DFT results

With PET-OMat-S (machine-learned potential), we obtain for MnFeAgGe [F-43m] a volume of 14.5 Å³ per atom.

Calculations on WVO4 [Cmmm] with PBE yield a volume of 10.9 Å³ per atom.

With PBE, we obtain for Pt2Pd [P-3m1] a volume of 15.5 Å³ per atom.

With PET-OMAD-S (machine-learned potential), we obtain for chalcopyrite copper indium diselenide (-1% uniaxial strain along [001]) a volume of 24.1 Å³ per atom. In the lab, unstrained CuInSe2 (I-42d) shows a volume of 24.30 Å³/atom (293 K, diffraction).

Calculations on Sr2HfPbO6 [P4/mmm] with MACE-MPA-0 (machine-learned potential) yield a volume of 14.9 Å³ per atom.

Calculations on Fe4Co3Pd [Im-3m] (-1.5% uniaxial strain along [111]) with EAM (force field) yield a volume of 11.7 Å³ per atom.

With MACE-MPA-0 (machine-learned potential), we obtain for Hf3SnO8 [I-42m] a volume of 11.4 Å³ per atom.

With r2SCAN, we obtain for Ga6N5P [P3m1] a volume of 12.7 Å³ per atom.